{"formula": "ZrVW₂N₂", "sg": "#38", "case": "at the lattice parameters of ZrTiW₂N₂", "xc": "r²SCAN", "avg. NN distance r_NN [angstrom]": 2.038, "mean distance between the vanadium site and the 3 closest atoms [angstrom]": 2.021}
{"formula": "RuIr3", "sg": "Pmmm", "xc": "vdW-DF2", "density of states within about 0.2 eV of the Fermi energy [states/eV per atom]": 1.137}
{"formula": "CsLiTe", "sg": "#129", "xc": "PBEsol", "theoretical smallest direct gap [eV]": 2.278}
{"formula": "In₃AlAs₄", "sg": "#156", "case": "(0001) biaxial strain, ε = +1.5%", "xc": "HSE06", "mean atomic volume [Å3/atom]": 27.6}
{"formula": "NiAg", "sg": "#166", "xc": "r²SCAN", "theoretical E_gap [eV]": 0.00}
{"formula": "spinel MgV2O4", "sg": "Fd-3m", "case": "+3% biaxial strain in the (001) plane, other dimensions held", "xc": "HSE06", "remark": "not the ground state", "maximum site-projected spin moment [μB]": 1.875, "measured": "MgV2O4 (Fd-3m): ordered moment 0.47 μB (for V, the component along c, at a low temperature, by neutron diffraction, on a single crystal)"}
{"formula": "Li2YBiTe4", "sg": "P2/m", "xc": "r²SCAN", "lowest optical-branch frequency at the BZ center (negative for an imaginary mode) [1/cm]": 34.24, "relative permittivity ε_r (electronic contribution, averaged over directions)": 10.05, "isotropically averaged refractive index n(λ → ∞)": 3.170}
{"formula": "ZrGe2O6", "sg": "Cm", "xc": "MACE-MPA-0 (machine-learned potential)", "remark": "doubtful", "bulk modulus B [GPa]": 172}
{"formula": "CaMnF₆", "sg": "#148", "case": "(0001) biaxial strain, ε = +1.5%", "xc": "HISS", "net spin moment [Bohr magnetons per atom]": 0.38}
{"formula": "Pb₃Mg₃Se₅Te", "sg": "#156", "xc": "r²SCAN", "harmonic average of the effective mass of holes over crystal directions [m₀]": 1.378}
{"formula": "Zr₅ScC₃", "sg": "#8", "xc": "PET-OMat-S (machine-learned potential)", "aggregate shear-wave velocity V_S [km s⁻¹]": 2.911, "Θ_D (elastic) [K]": 374.6}
{"formula": "Mo₂Ru", "sg": "#123", "xc": "MN15-L", "density of states within about 0.2 eV of the Fermi energy [states/eV per atom]": 1.232}
{"formula": "Mg₃ZnSn₂O₈", "sg": "#166", "xc": "v2-sregTM", "remark": "doubtful", "harmonic average of the effective mass of holes over crystal directions [m₀]": 1.915}
{"formula": "AuPd₂Sn", "sg": "#119", "xc": "r²SCAN", "mass density [g cm⁻³]": 13.01, "avg. NN distance r_NN [angstrom]": 2.819, "cell length a [angstrom]": 3.986, "unit cell dimension c [angstrom]": 8.488, "mean distance between the palladium site and the 12 closest atoms [angstrom]": 2.881}
{"formula": "YLuGa₂Te₆", "sg": "#8", "xc": "r²SCAN+D3(BJ)", "harmonic average of the effective mass of holes over crystal directions [m₀]": 0.347, "maximum zone-centre vibrational frequency of the computational cell [1/cm]": 224.2, "mixing enthalpy with respect to Cmc21 LuGaTe₃ and Cmc21 YGaTe₃ [meV/atom]": 0.440}
{"formula": "HfMnCuRh", "sg": "F-43m", "case": "on the lattice of HfMnIrRh", "xc": "r²SCAN", "remark": "without LO-TO splitting", "highest-frequency Γ mode without LO–TO splitting [1/cm]": 191}
{"formula": "NbMo₂VSi₄", "sg": "#25", "xc": "PBEsol", "remark": "without LO-TO splitting", "highest-frequency Γ mode without LO–TO splitting [1/cm]": 437}
{"formula": "ZnGaAlSeS₂Te", "sg": "#1", "xc": "AM05", "theoretical smallest direct gap [eV]": 1.537}
{"formula": "BaLaPt₄", "sg": "#216", "xc": "r²SCAN", "mass density [g cm⁻³]": 14.25, "avg. NN distance r_NN [angstrom]": 2.950, "cell length a [angstrom]": 7.898, "mean distance between the barium site and the 16 closest atoms [angstrom]": 3.311}
{"formula": "Ru₂Ti₃Al", "sg": "#38", "xc": "PET-OMat-S (machine-learned potential)", "formation energy from the elements [eV atom⁻¹]": -0.56}
{"formula": "CoZrF₆", "sg": "#148", "case": "P = 3 GPa", "xc": "PBEsol+DMFT", "largest persistent d-electron local moment in the paramagnet [μB]": 2.919, "highest instantaneous on-site magnetic moment of the d electrons [μB]": 2.933}
{"formula": "CsAgTe", "sg": "#187", "xc": "PBEsol", "formation energy from the elements [eV atom⁻¹]": -0.63}
{"formula": "Sn2SeS3", "sg": "R-3m", "xc": "PBEsol", "remark": "without LO-TO splitting", "highest-frequency Γ mode without LO–TO splitting [1/cm]": 307}
{"formula": "KAgSiF₆", "sg": "#149", "xc": "PBEsol", "CBM effective mass [m₀]": 0.68}